DFT results

BEEF-vdW predicts that Hf2TaGe2 (P4/mbm) has an atomic volume of 18 Å³ per atom. PET-MAD-S 1.6+D3(BJ) (machine-learned potential) gives Sc3CuSiSe7 (P63) an atomic volume of 21 Å³ per atom. LDA gives YWO4 (Cmmm) (+3% biaxial strain in the (010) plane) an atomic volume of 13 Å³ per atom. PBEsol predicts that Cr8Ni (I4/mmm) has an atomic volume of 11 Å³ per atom. PBEsol gives BaPb4Se5 (Immm) an atomic volume of 30 Å³ per atom. PBEsol predicts that trigonal K2RuH6 (P-3m1) has an atomic volume of 12 Å³ per atom. In the lab, Ti4AlN3 (P63/mmc) shows a volume of 11.33 Å³/atom (diffraction). r2SCAN predicts that Ti4AlN3 MAX phase has an atomic volume of 11 Å³ per atom. r2SCAN gives rhombohedral InGa3Sb3As (R3m) an atomic volume of 29 Å³ per atom. r2SCAN+rVV10 predicts that orthorhombic CdSnO2 (Pmn21) (+0.75% uniaxial strain along [010]) has an atomic volume of 16 Å³ per atom. PET-OMat-S+D3(BJ) (machine-learned potential) predicts that face-centered cubic argon (at 6 GPa) has an atomic volume of 28 Å³ per atom. PET-OMat-S (machine-learned potential) gives orthorhombic Al2B3As3Sb2 (Imm2) an atomic volume of 20 Å³ per atom. r2SCAN+D3(BJ) gives trigonal Nb3S2Te4 (P3m1) (at 4.5 GPa) an atomic volume of 23 Å³ per atom. PET-MAD-S 1.6 (machine-learned potential) predicts that monoclinic CaTl2I4 (C2/m) has an atomic volume of 42 Å³ per atom. HSE06+D3 predicts that monoclinic Bi6Se4S2Te3 (C2/m) has an atomic volume of 30 Å³ per atom. When unstrained In2Si2O7 (C2/m) is measured, the volume is 11.89 Å³/atom (300 K, diffraction). PBEsol predicts that pyrochlore indium disilicate (+2% biaxial strain in the (001) plane) has an atomic volume of 10 Å³ per atom. GFN1-xTB (tight binding) predicts that trigonal Ga2InPAs2 (P3m1) (-3% biaxial strain in the (0001) plane) has an atomic volume of 23 Å³ per atom. AM05 predicts that tetragonal WRuCu (I4mm) has an atomic volume of 13 Å³ per atom. When RbCuC2 (P42/mmc) is measured, the volume is 25.13 Å³/atom (diffraction). r2SCAN gives tetragonal RbCuC2 (P42/mmc) an atomic volume of 25 Å³ per atom. PET-OMat-S (machine-learned potential) gives hexagonal Hf2Zr2C2SeS (P-6m2) (P-6m2 order with 32% unlike pairs) an atomic volume of 16 Å³ per atom. HSE06 predicts that tetragonal Ru4Au5 (I4/mmm) has an atomic volume of 16 Å³ per atom. PBEsol gives monoclinic ordered Ta0.5Nb0.5C (C2/m) an atomic volume of 11 Å³ per atom. vdW-DF2 predicts that trigonal Sr6IrO (P-31m) (+0.8% uniaxial strain along [0001]) has an atomic volume of 40 Å³ per atom. r2SCAN predicts that orthorhombic LaZr2Pb (Cmcm) has an atomic volume of 29 Å³ per atom. HSE06+D3(BJ) predicts that CuSnBi (R-3m) has an atomic volume of 23 Å³ per atom.